Computed values

Sc3AgGa2 (P4/mmm); optPBE-vdW; volume: 19 Å³/atom
Sn2Ge4SiC (Fmm2), +1.6% uniaxial strain along [001]; GFN1-xTB (tight binding); volume: 22 Å³/atom
tetragonal Fr2K2OCl2 (I4/mmm, tetragonal); PBE0-1/3; volume: 35 Å³/atom
tetragonal ordered BiOCl0.5I0.5 (P4mm, tetragonal); mBEEF; volume: 24 Å³/atom
trigonal In5AlAs2Sb4 (P3m1, trigonal); MACE-MPA-0 (machine-learned potential); volume: 33 Å³/atom
cubic ReGa (P213, cubic); LDA; volume: 14 Å³/atom
trigonal ordered Nb0.5Ta0.5SiC2 (P3m1, trigonal), -0.8% uniaxial strain along [11-20]; optB88-vdW; volume: 12 Å³/atom
rhombohedral ordered Mg0.25Hg0.75Se0.25Te0.75 (R3m, rhombohedral); LDA; volume: 32 Å³/atom
monoclinic ordered Lu2Te0.5S2.5 (Pm, monoclinic); vdW-DF2; volume: 27 Å³/atom
trigonal SbAl3As4 (P3m1, trigonal); SOGGA; volume: 25 Å³/atom
orthorhombic Tl2PdF3Br (Amm2, orthorhombic); r²SCAN0; volume: 22 Å³/atom
YRu2AsSi (I4mm); PBEsol; volume: 17 Å³/atom
tetragonal Ti3PtCo2 (P4/mmm, tetragonal); r2SCAN (remark: doubtful); volume: 14 Å³/atom
trigonal Ga2AlAsSb2 (P3m1, trigonal), +1.5% uniaxial strain along [0001]; PBEsol; volume: 27 Å³/atom
Pd8SiGe3 (I4mm); r2SCAN; volume: 15 Å³/atom
tetragonal TiNi5P (P4/mmm, tetragonal); PET-OMat-S (machine-learned potential); volume: 12 Å³/atom
double perovskite Ba2CdWO6; PET-OMat-S (machine-learned potential); volume: 15 Å³/atom
scheelite-type BaWO4 (I41/a), at 1.5 GPa; r2SCAN; volume: 16 Å³/atom
monoclinic Mg2Cd2Hg2TeS5 (C2, monoclinic); PBEsol; volume: 26 Å³/atom
orthorhombic Sc3GeSe2 (Immm, orthorhombic), -3% uniaxial strain along [100]; MACE-MPA-0 (machine-learned potential); volume: 20 Å³/atom
trigonal Al3AsSb2 (P3m1, trigonal), -0.8% biaxial strain in the (0001) plane; MS0; volume: 27 Å³/atom
tetragonal SrNa2SiTe4 (I-42m, tetragonal); r2SCAN; volume: 34 Å³/atom
tetragonal V2Ru3 (I4/mmm, tetragonal); PBEsol; volume: 13 Å³/atom
Li2InAlSe4 (I-4); HISS; volume: 24 Å³/atom
hexagonal AgAu2Al (P63/mmc, hexagonal); HSE06; volume: 18 Å³/atom
hexagonal AlSe (P63/mmc, hexagonal); r²SCAN+D3(BJ); volume: 23 Å³/atom
rhombohedral Hf3S2SeTe3 (R3, rhombohedral), -2% biaxial strain in the (0001) plane; HSE06+D3(BJ); volume: 24 Å³/atom
SrAlF6 (Fm-3m); PBEsol; volume: 18 Å³/atom
wurtzite CdSe (P63mc), -0.5% biaxial strain in the (10-10) plane; PET-OMat-S (machine-learned potential); volume: 30 Å³/atom; vs expt.: unstrained CdSe (P63mc): volume = 28.05 Å³/atom (diffraction)
monoclinic Nb4VCrC2N4 (Cm, monoclinic), +3% biaxial strain in the (100) plane; PET-OMAD-S (machine-learned potential); volume: 10 Å³/atom
In2Al2N3P (P3m1); SevenNet-l3i5 (machine-learned potential); volume: 15 Å³/atom
trigonal AlSbSiSe (P3m1, trigonal); SCAN+rVV10; volume: 27 Å³/atom